According to DFT (LDA), tetragonal CrZr₂NbN₄ (I4̄m2) (ferromagnetic) has a net magnetic moment of 0.35 μB/atom.
At the rev-vdW-DF2 level, monoclinic NbSn₂Te₆ (C2/m) shows a density of states within about 0.2 eV of the Fermi level of 0.628 states/eV per atom.
According to r²SCAN+rVV10, Pb2H2Cl4 (P21/c) has a mean electron effective mass of 0.75 m_e.
At the DFT (r2SCAN) level, tetragonal Ti₂Zr₂O (P4/mmm) (+0.8% (110) biaxial strain) shows a lattice constant a of 4.526 Å, a lattice constant c of 4.114 Å, a density of 5.797 g/cm³, a mean distance to the nearest neighbour of 2.340 Å, a shortest distance from Zr to its first shell of neighbours of 2.263 Å and a longest distance from Zr to its first shell of neighbours of 2.263 Å.
At the DFT-PBEsol level, cubic MnCo₂Al (Fm3̄m) ((110) in-plane biaxial strain of +1.6%, no out-of-plane cell relaxation) shows a net magnetic moment of 1.01 μB/atom. Experiment gives unstrained MnCo2Al (Fm-3m) a saturation moment per atom of 0.99 μB (polycrystal, 5 K, SQUID magnetometry).
At the DFT (r2SCAN) level, an atomically thin sheet of TiReSe₄ shows a work function of 5.44 eV.
According to DFT (r2SCAN), orthorhombic Ti₂Co₃NiAl₁₀ (Amm2) (+1.6% [010] uniaxial strain, lateral dimensions fixed) has a mean distance to the nearest neighbour of 2.480 Å, a shortest distance from Al to its first shell of neighbours of 2.388 Å and a longest distance from Al to its first shell of neighbours of 2.986 Å.
According to optB88-vdW, monoclinic PdHF₆ (C2/m) (-1.5% (001) biaxial strain) has an energy relative to the unstrained cell of 0.992 meV/atom and a mean in-plane stress, positive in tension of -0.954 GPa.